Simulation summary

formula	space group	case	expt.	theory	remark	theoretical smallest valence-to-conduction band gap at the same k-point [eV]
monoclinic Pt4S3Se3Te2	Cm	sheet, 1 layer	-	r²SCAN+D3(BJ)	-	0.536
half-Heusler lithium zinc arsenide	F-43m	-	band gap 1.51 eV	r²SCAN	-	1.219
(010)-oriented monoclinic ZnSnCdO3 surface	P21/m	8.8 Å film	-	HISS	doubtful	2.387
triclinic SiAsS	P-1	sheet, 1 layer	-	HSE03	-	2.869
(010)-oriented monoclinic rubidium hydrosulfide surface	P21/m	10.1 Å film	-	HSE12s	-	3.925
monoclinic SnMgSi2O6	C2/c	-	-	HISS	-	4.715
LaYO4	Cm	(010) surface, 7.9 Å film	-	HSE06	-	3.962
β-CuRbC2	-	-	-	HSE06	-	3.306
(11-20)-oriented trigonal ordered AlAs0.5Sb0.5 surface	P3m1	4.2 Å film	-	GGA-PBEsol	-	1.755
(11-20)-oriented trigonal SnInYBr6 surface	P312	11.1 Å film	-	r²SCAN	-	3.248
rhombohedral Zn4CdSe2Te3	R3m	-	-	HSE06	-	1.104
(110)-oriented cubic potassium hexafluorogermanate surface	Fm-3m	11.6 Å film	-	LDA	-	6.085
(11-20)-oriented rhombohedral HgCd2MgTe4 surface	R3m	11.5 Å film	-	HISS	-	2.154
(010)-oriented monoclinic HfGeN2O surface	Cc	9.3 Å film	-	HSE03	doubtful: the cells may differ in a second way, such as a distortion that only some of them made, so their differences needn't come from the stated change	2.452
Ca2SiO4	C2/c	(001) surface, 8.9 Å film	-	HISS	-	6.293
(100)-oriented tetragonal GaInAg2Te4 surface	I-42m	9.4 Å film	AgGa0.5In0.5Te2 (alloy, I-42d): band gap 1.14 eV (film, optical absorption)	HSE06	-	1.277